Computed values

Formula & Symmetry & Case & expt. & Theory & Atomic volume [Å3/atom] \\
\hline
MgIr$_{2}$O$_{6}$ & Cmmm & - & - & DFT (PBEsol) & 10.6 \\
HfZrCu$_{2}$Ga$_{2}$ & P$\bar{6}$m2 & - & - & r2SCAN+SOC & 16.2 \\
VMn$_{2}$Si & P4/mmm & +3% biaxial strain parallel to (001) & - & DFT (PBEsol) & 11.4 \\
HfCuGa$_{2}$ & Cmcm & - & - & r2SCAN meta-GGA & 15.6 \\
Cd$_{4}$Zn$_{2}$S$_{3}$Te$_{3}$ & P3m1 & - & - & r2SCAN meta-GGA & 27.8 \\
CaAgTeF & P4/nmm & -0.5% uniaxial strain along [001] & - & r2SCAN meta-GGA & 20.8 \\
LuMn$_{2}$Al$_{5}$ & I4/mmm & - & - & DFT (PBEsol) & 15.3 \\
Sr$_{2}$CaMgCl$_{8}$ & Cmmm & - & - & DFT (PBEsol) & 28.4 \\
RbKSnCl$_{6}$ & I$\bar{4}$ & - & - & DFT (PBEsol) & 28.3 \\
A15 Cr$_{3}$Pt & - & - & volume = 13.03 Å³/atom (diffraction) & DFT (PBEsol) & 12.3 \\
Sb$_{4}$S$_{3}$Se$_{2}$Te & P3m1 & uniaxial [1$\bar{1}$00] strain of +1.5% & - & MACE-MPA-0+D3(BJ) (machine-learned potential) & 26.5 \\
TaV$_{2}$Si$_{6}$ & C222 & - & - & r2SCAN meta-GGA & 13.2 \\